First-principles data

Q: What does HSE give for ZrSiO4 in I41/amd?
A: The theoretical E_gap is 6.5 eV.
In experiments on it, the band gap is 7.1 eV (estimate from synchrotron-excited luminescence spectra).

Task: estimate the r²SCAN result for GeSiC2 in I-42d.
Answer: theoretical E_gap 1.8 eV

Task: estimate the r²SCAN result for CsNbN2 in Fd-3m.
Answer: theoretical E_gap 2.0 eV

Q: What does GGA-PBE give for V3Mn3B2C in P-62m?
A: The mass density is 6.89 g/cm^3, the E_coh per atom is 5.89 eV atom⁻¹ and the density of states at the Fermi energy is 0.28 per eV per atom.